In the lab, Li3VO4 (Pmn21) shows an optical gap of 3.87 eV (single crystal, UV-visible transmission edge). WC gives Li$_3$VO$_4$ (lithium orthovanadate) in I$\bar{4}$3m a theoretical band gap of 2.65 eV.
HSE06+D3 gives strontium calcium bromide (Sr$_2$CaBr$_6$) in C2/m (under uniaxial strain of +0.75% in the [001] direction) a theoretical band gap of 5.46 eV.
HSE06 predicts that yttrium niobium oxide (Y$_3$NbO$_7$) in Cmcm (biaxially strained by +1.6% in the (001) plane) has a theoretical smallest direct gap of 4.615 eV, a hole mass (harmonic mean over directions) of 1.802 m_e, an energy relative to the unstrained cell of 5.717 meV/atom and a mean in-plane stress, positive in tension of 4.310 GPa.
r²SCAN gives Gd$_2$CN$_2$O$_2$ in P$\bar{3}$m1 (biaxially strained by -0.8% in the (0001) plane) a volume of 14.4 Å³ per atom.
BEEF-vdW predicts that Ru$_3$Co$_2$Rh$_3$ intermetallic in Pmm2 (2.5 GPa) (remark: doubtful) has a volume of 13.3 Å³ per atom.
In experiments on Ba2MnMoO6 (cubic rock-salt-ordered double perovskite, Fm-3m) at ambient pressure, the ordered moment is 4.04 μB (powder, for Mn, neutron diffraction). PBEsol+SOC gives barium manganese molybdenum oxide (Ba$_2$MnMoO$_6$) in Fm$\bar{3}$m (10 GPa) a density of states within about 0.2 eV of the Fermi level of 0.317 states/eV per atom, a largest spin moment on one atom of 3.802 μB and a largest orbital moment on one atom, in size of 0.008 μB.
r2SCAN+SOC gives Ir$_2$Ti$_4$Si$_3$Ge in Cm (remark: doubtful: it includes the strain energy of another functional's geometry) a formation energy of -0.89 eV per atom.
When Ir3Ti (Pm-3m) at ambient pressure is measured, the volume is 14.21 Å³/atom (diffraction). HISS gives Cu3Au-type Ir$_3$Ti (6 GPa) a volume of 13.7 Å³ per atom.
rMS-RPBEl predicts that CdSc$_4$Ir$_2$ intermetallic in R$\bar{3}$m has a volume of 20.1 Å³ per atom.
rev-vdW-DF2 predicts that ordered GaTe$_{0.5}$Se$_{0.5}$ in P6$_3$mc has a volume of 27.9 Å³ per atom.
r²SCAN gives BiCaTe$_2$Br in C2/m a formation energy of -1.17 eV per atom.
r²SCAN gives TiMo$_4$Al intermetallic in C2/m a density of states within about 0.2 eV of the Fermi level of 0.765 states/eV per atom.
PBEsol+DMFT predicts that calcium nickel nitride (Ca$_2$NiN$_2$) in C2/m (under uniaxial strain of +0.5% in the [010] direction) has a largest lasting moment of a d shell in the paramagnet of 0.051 μB and a largest instantaneous moment of a d shell of 1.043 μB.
r²SCAN gives Sc$_2$MgGeO$_6$ in P$\bar{6}$m2 a formation energy of -2.97 eV per atom.
HSE06 predicts that Fe$_3$CoPdIr intermetallic in P3m1 has a net magnetic moment of 2.07 μB per atom.
r2SCAN+SOC gives ZnHg$_5$STe$_5$ in P3m1 a volume of 32.4 Å³ per atom.
r²SCAN gives CaAgBi intermetallic in P4/nmm a formation energy of -0.63 eV per atom.
EAM (force field) predicts that TaW$_3$ intermetallic in Immm has a lowest optical phonon at the zone centre (negative if imaginary) of 117.4 cm⁻¹.
rigid-ion Morse (force field) gives SiGe$_5$O$_{12}$ in Cm a volume of 14.3 Å³ per atom.
r²SCAN predicts that titanium molybdenum carbide (Ti$_2$Mo$_2$C$_3$) in R3m (remark: doubtful: it includes the strain energy of another functional's geometry) has a formation energy of -0.48 eV per atom.
r²SCAN gives SnSi$_5$C$_3$Ge$_3$ in P3m1 a theoretical band gap of 0.00 eV.
PBEsol+DMFT predicts that Sc$_3$Ni$_2$Hg intermetallic in P4/mmm has a largest lasting moment of a d shell in the paramagnet of 0.072 μB, a largest instantaneous moment of a d shell of 1.016 μB and a mass enhancement of the quasiparticles of 1.132.
vdW-DF2 gives barium silver copper germanide (Ba$_2$Ag$_4$CuGe$_3$) in P$\bar{4}$m2 (remark: doubtful) a density of states within about 0.2 eV of the Fermi level of 0.522 states/eV per atom.
PET-MAD-S 1.6 (machine-learned potential) gives TiRhAuSn intermetallic in F$\bar{4}$3m a lowest optical phonon at the zone centre (negative if imaginary) of 40.03 cm⁻¹.
HISS predicts that MnAl6Pb2 in P-62m (remark: doubtful) has a volume of 20.3 Å³ per atom.
LDA gives PtSi in Pnma (on the lattice of PuSi) a density of states within about 0.4 eV of the Fermi level of 0.452 states/eV per atom.
LDA predicts that ordered CdS$_{0.6}$Se$_{0.4}$ in Cm has a mean electron effective mass of 0.06 electron masses.
r²SCAN gives ordered Hg$_{0.5}$Cd$_{0.5}$Te in P6$_3$mc a bulk modulus of 40 GPa.
r²SCAN predicts that cadmium zinc mercury oxide (Cd$_3$ZnHg$_2$O$_6$) in C2/c has a density of 8.556 g/cm³, a mean distance to the nearest neighbour of 2.046 Å, a lattice constant a of 5.876 Å, a lattice constant b of 10.38 Å, a lattice constant c of 11.47 Å and a β of the conventional cell of 93.93 °.
SevenNet-0 (machine-learned potential) gives C$_{20}$H$_{10}$N$_4$Se$_2$ in P$\bar{1}$ (remark: doubtful: it includes the strain energy of another functional's geometry) a formation energy of 0.04 eV per atom.
rev-vdW-DF2 gives ScGe$_2$BiTe$_5$ in P3m1 (under biaxial strain of -3% in the (0001) plane, other dimensions fixed) (remark: doubtful: two programs disagree under rev-vdW-DF2) a mean electron effective mass of 1.23 electron masses.
r²SCAN gives Ga$_2$Te$_3$ (gallium(III) telluride) in P6$_1$ a volume of 32.2 Å³ per atom.